{"compound": "WPO4F", "space_group": "C2/c", "system": "+1% biaxial strain in the (001) plane", "method": "PBEsol", "average volume per atom [Å³ per atom]": 13.6}
{"compound": "β-InSe", "space_group": "P63/mmc", "system": "-2% biaxial strain in the (0001) plane", "method": "r2SCAN+D4", "calculated minimum direct energy gap [eV]": 1.268, "experiment": "unstrained InSe (P63/mmc): band gap 1.34 eV (12 K, photoluminescence)"}
{"compound": "Na3NiO2", "space_group": "P42/mnm", "system": "spins alternating (001) planes", "method": "WC", "remark": "doubtful: the average over energy may be far from the value at the Fermi level itself, and can even change the other way", "density of states N(E) averaged over approximately EF ± 0.4 eV [states/eV per atom]": 0.467}
{"compound": "TiSiSe", "space_group": "P4/nmm", "method": "PET-OMAD-S (machine-learned potential)", "average volume per atom [Å³ per atom]": 15.7}